Simulation summary

Within DFT (PBEsol), Al7PAs5Sb (space group #160) is found to have a density of 3.629 g/cm³, a mean distance to the nearest neighbour of 2.455 Å, a lattice constant a of 4.043 Å, a lattice constant c of 69.44 Å and a mean distance from the Al site to its 4 nearest neighbours of 2.479 Å.
Within DFT (PBE), Sn2SeTe (space group #166) is found to have a volume of 30.9 Å³ per atom.
Na3As-type sodium antimonide (under biaxial strain of -0.8% in the (0001) plane) was studied in DFT (PBEsol), where its lowest optical phonon at the zone centre (negative if imaginary) equals 45.28 cm⁻¹.
Pb2Pt (space group #140) was studied in DFT (PBE), where its density equals 13.75 g/cm³, its mean distance to the nearest neighbour equals 3.001 Å, its lattice constant a equals 7.090 Å, its lattice constant c equals 5.859 Å and its mean distance from the Pb site to its 15 nearest neighbours equals 3.476 Å.
Within DFT (PBE), InSc2N3 (space group #164) is found to have an energy relative to the C2/m order with 50% unlike pairs of -10.26 meV/atom.
Experimentally, LiNbO3 (R-3) has a volume of 11.26 Å³/atom (diffraction). ilmenite-type LN was studied in SevenNet-l3i5+D3(BJ) (machine-learned potential), where its volume equals 11.2 Å³ per atom.
Within HSE06@PBE, Al2PSb (space group #156) (under uniaxial strain of -3% in the [11-20] direction) is found to have a theoretical smallest direct gap of 0.732 eV.
WVS2Se2 (space group P3m1) (+3% biaxial strain in the (0001) plane, other dimensions held) was studied in r2SCAN+rVV10, where its net magnetic moment equals 0.17 μB per atom.
Within DFT (PBE), CuPt-ordered GaInP2 (under biaxial strain of -2% in the (0001) plane) is found to have an energy relative to the unstrained cell of 9.024 meV/atom and a mean in-plane stress, positive in tension of -3.090 GPa.
GaAlP2 (space group P-4m2) (+0.5% biaxial strain in the (001) plane) was studied in DFT (PBE), where its lattice constant a equals 3.916 Å, its lattice constant c equals 10.94 Å, its density equals 3.140 g/cm³, its mean distance to the nearest neighbour equals 2.386 Å, its shortest distance from Ga to its first shell of neighbours equals 2.389 Å and its longest distance from Ga to its first shell of neighbours equals 2.392 Å.
Within r2SCAN+rVV10, tungsten disulphide (space group #164) is found to have a density of states within about 0.2 eV of the Fermi level of 0.364 states/eV per atom.
In experiments on unstrained CaF2 (fluorite, Fm-3m), the highest zone-centre phonon is 320 cm⁻¹ (Raman spectroscopy). cubic calcium fluoride (under uniaxial strain of +1.5% in the [110] direction) was studied in DFT (PBE) (remark: without LO-TO splitting), where its highest zone-center phonon frequency equals 312 cm⁻¹.
Experimentally, ZnSe (F-43m) has a volume of 22.55 Å³/atom (diffraction). Within SevenNet-0 (machine-learned potential), 4H-zinc(II) selenide is found to have a volume of 23.7 Å³ per atom.
Within HSE06 hybrid DFT, CdHgTe2 (space group P3m1) (at 2 GPa) is found to have a theoretical band gap of 0.58 eV.
PbSi4C4Sn (space group #156) was studied in DFT (PBE), where its volume equals 15.1 Å³ per atom.
B2 ScAl (space group Pm-3m) (-1.5% biaxial strain in the (001) plane, other dimensions held) was studied in optB88-vdW, where its density of states within about 0.2 eV of the Fermi level equals 0.403 states/eV per atom, its mean Fermi velocity equals 4.381 10⁵ m/s, its energy relative to the unstrained cell equals 4.246 meV/atom and its mean in-plane stress, positive in tension equals -2.498 GPa.